Computed values

BeZnS2 (P3m1, trigonal), under biaxial strain of +3% in the (0001) plane, other dimensions fixed / PBEsol / calculated band gap 3.00 eV
ordered In0.5Ga0.5N (P3m1, trigonal) / LDA / calculated lowest direct bandgap 0.495 eV [measured: In0.5Ga0.5N (alloy, wurtzite, P63mc): band gap 1.75 eV (film, 295 K, optical absorption)]
α-GeTe (R3m, rhombohedral) / HSE06 / calculated band gap 0.64 eV [measured: optical gap 0.8 eV (crystalline, approximate absorption edge, probably Burstein-shifted above the true gap)]
Mg2SiO4 (Fd-3m, cubic), at a pressure of 2.5 GPa / PBEsol / a-axis lattice constant 8.042 Å / density ρ 3.594 g cm⁻³ / nearest-neighbor distance averaged over all atoms 1.778 Å / shortest O nearest-neighbour distance 1.668 Å / d_max from O to its first coordination shell 1.668 Å / volumetric change -1.307 % [measured: Mg2SiO4 (Fd-3m) at ambient pressure: a = 8.063 Å (diffraction); Mg2SiO4 (ringwoodite, Fd-3m) at ambient pressure: density 3.563 g/cm³ (anhydrous)]